Calculated properties

We ran SevenNet-0+D3(BJ) (machine-learned potential) on Ti4SnZrHf2O16 (C2) (remark: doubtful: it relaxed to a cell whose proportions differ from the given one's by over 8%) and found that its GH is 74.94 GPa, its Young's modulus (Voigt–Reuss–Hill average) is 200.1 GPa, its maximum zone-centre phonon frequency ω_max of the modelled cell is 747.9 cm-1 and its ΔH_mix relative to HfZrTi2O8 (I-4) and HfSnTi2O8 (I-4) is -9.235 meV/atom. When Mo4S4Se3Te (P3m1) is calculated with PBE+D3(BJ), the unit-cell parameter a is 3.238 Å and the unit-cell edge length c is 25.03 Å. When Sn2ZnMgO6 (R3) is calculated with rigid-ion Morse (force field), the elastic tensor component C44 is 47.23 GPa, the maximum zone-centre phonon frequency ω_max of the modelled cell is 753.4 cm-1, the Poisson's ratio νH in the Hill approximation is 0.312, the polycrystalline P-wave velocity is 6.159 km s⁻¹, the transverse acoustic velocity vT in polycrystalline form is 3.222 km s⁻¹ and the Debye temperature derived from elastic moduli is 477.7 K. We ran WC on the (0001) surface of corundum-type Ti2O3 (R-3c) (6.9 Å film) and found that its surface energy per unit area is 2.0 J m-2. When a sheet of LiCuHf2Se5 (Cmcm) (1 layer) is calculated with PBE+D3(BJ), the mean nearest-neighbor separation is 2.556 Å, the distance between the outermost atomic planes is 5.383 Å, the unit-cell parameter a is 3.731 Å and the lattice parameter b is 16.15 Å. When the ZrN (10-10) surface (P6_3/mmc) (t_film = 8.2 Å) is calculated with DFT (PBEsol), the mean nearest-neighbor separation is 2.224 Å, the distance between the top and bottom atomic planes of the slab is 6.867 Å and the minimum distance between any two atoms is 2.189 Å. We ran PET-MAD-S 1.6 (machine-learned potential) on tetragonal InTe (I4/mcm) and found that its volume is 33 Å^3/atom. In the lab, InTe (Fm-3m) shows a volume of 29.22 Å³/atom (diffraction). When a (111) film of Mg3Lu (about 10 Å thick, with Li for the outermost Lu) is calculated with revPBE, the N(E) within ~0.2 eV of EF is 0.682 states/eV per atom. When a neutral S monovacancy (site 2 of 2) in Sn2S3Se (Ima2) (24-atom supercell, referenced to the pure elements) is calculated with DFT (PBE), the defect formation enthalpy ΔHf is 1.2 eV. When Al3YPN3 (Cm) is calculated with DFT (PBEsol), the hole eff. mass (directional harmonic avg.) is 0.405 mₑ and the ΔH_mix relative to YAl3N4 (Cm) and YAl3P4 (Cm) is -57.80 meV/atom. We ran PBE+D3(BJ) on V2CO2 (I-4m2) and found that its volume is 12 Å^3/atom. We ran rev-vdW-DF2 on GeSb2Te4 (R3m) and found that its unit-cell parameter a is 4.276 Å, its unit-cell edge length c is 41.32 Å, its ρ_calc is 6.292 g/cc, its mean nearest-neighbor separation is 2.985 Å and its mean spacing of neighbouring layers is 13.77 Å. In the lab, GeSb2Te4 (stable, layered, R-3m) shows a density of 6.467 g/cm³ (calculated from lattice parameters). When the xenotime-type ScAsO4 (110) surface (t_film = 4.8 Å) is calculated with DFT-LDA, the electron affinity is 5.0 eV. We ran SCAN on P substituting for C (next to 3 Ti and 3 Zr) in ZrTi2C3 (P-3m1) (1 in 12) (remark: doubtful: it includes the strain energy of another functional's geometry) and found that its ΔE_sub is 0.7 eV. When Mo incorporated on the Al sublattice in IrAl3 (P6_3/mmc) (1/36 substitution) is calculated with PET-OMat-S (machine-learned potential), the ΔE_sub is 0.2 eV. When RuIr (P4/mmm) is calculated with PBE+SOC (remark: doubtful), the N(E) within ~0.4 eV of EF is 0.990 states/eV per atom.